crystal, space group, case, theory, atomic volume [Å³/atom], experiment
B2 PdAl, -, -, PBE, 14.6, -
NbMoSi4, Cmmm, -, PBEsol, 13.9, -
Ag2CdPb, F-43m, -, PBE+D3(BJ), 21.2, -
ZrW2HfSi4, #25, at p = 4 GPa, WC, 15.8, -
LiBiZr2O6, #146, -, PBEsol, 13.1, -
Sc2InHf2N5, #166, -1% [11-20] uniaxial strain, MACE-MPA-0 (machine-learned potential), 13.4, -
BaSrTi2O6, #99, "(001) biaxial strain, ε = +3%", rSCAN, 12.8, -
3R-GaSe, -, "(0001) biaxial strain, ε = +2%", PET-OMAD-S+D3(BJ) (machine-learned potential), 23.5, unstrained GaSe (P63/mmc): volume = 24.13 Å³/atom (diffraction)